Calculated properties

GGA-PBEsol predicts that YInF$_6$ (#123) (+1.5% equibiaxial strain in (110)) (remark: doubtful) has a harmonic mean of the directional hole effective masses of 3.460 m₀.
GW (G0W0@PBEsol) gives anatase-type zirconium oxide (uniaxially strained by -2.25% along [001], zero transverse strain) a theoretical minimum vertical band gap of 5.961 eV. When unstrained ZrO2 (monoclinic, P21/c) is measured, the smallest direct gap is 5.3 eV (electron energy loss spectroscopy).